Computed values

CdZn5O6 in P3m1, no. 156, neutral Zn vacancy (site 3 of 5), 36-atom cell | WC (remark: doubtful: the moment doesn't fit the electron count, so bands are partly filled on this k-mesh) | net μ_spin per cell: 1.707 μ_B | maximum atom-resolved spin moment: 0.238 μ_B
ordered InSe0.5S0.5 in P6_3mc, no. 186 | MACE-MPA-0+D3(BJ) (machine-learned potential) | lowest Γ-point phonon frequency excluding acoustic modes (imaginary reported as negative): 23.87 cm-1
HfZrN2O in Cm | r²SCAN | mean interatomic distance between oxygen and its 4 nearest neighbouring atoms: 2.288 Å
rutile SnO2 | r²SCAN | calculated direct gap E_g,dir: 1.291 eV [observed: band gap = 3.5 eV (approximate)]
B1 InN | PET-OMAD-S (machine-learned potential) | cell volume per atom: 13 Å^3/atom [observed: InN (P63mc): volume = 15.39 Å³/atom (diffraction)]
FeNi2 (001) surface in I4/mmm, no. 139, 21.2 Å film | PBE | magnetic moment: 1.3 μB per atom
Co3Ir (0001) surface in P6_3/mmc, no. 194, 4.1 Å film | PBE | mean NN distance: 2.459 Å | extent of the slab's atomic coordinates along the surface normal: 2.028 Å | shortest interatomic distance: 2.444 Å
HfPd2 in I4/mmm, no. 139 | r²SCAN | electronic DOS in a window of about ±0.4 eV centered on the Fermi energy: 0.499 states/eV per atom
AgCuCl2 (11-20) surface in P3m1, no. 156, 7.9 Å film | HSEsol | VBM depth below vacuum: 6.7 eV
Li2CdMn3O8 in R-3m, no. 166, Pd incorporated on the Li sublattice, 1 in 4 | PBE (remark: doubtful) | a-axis lattice constant: 5.813 Å | lattice constant c: 16.61 Å | average nearest-neighbor distance at the 3-coordinate dopant site: 2.189 Å | per-atom volume change ΔV/V_0: 0.893 %
Fe2ZrSi2 in I4/mmm, no. 139 | PBEsol | electronic DOS in a window of about ±0.2 eV centered on the Fermi energy: 0.811 states/eV per atom
epsilon-Ti2N (001) surface, 4.5 Å film | revPBE | surface energy: 2.6 J/m²
ordered Mg0.75Cd0.25O in Pm-3m, no. 221 | r²SCAN | formation energy: -2.4 eV atom⁻¹
WNbS3Te in P3m1, neutral S vacancy (site 2 of 3), 24-atom cell, from the pure elements | LDA (remark: doubtful: it includes the strain energy of another functional's geometry) | formation energy E_f: 4.1 eV
ordered Mg0.5Cd0.5Se (11-20) surface in P3m1, no. 156, 8.6 Å film | PBE | electron affinity: 4.0 eV
SnPtS4 in P2/m, no. 10, free-standing 2D crystal, 2 layers | LDA | electron affinity: 4.9 eV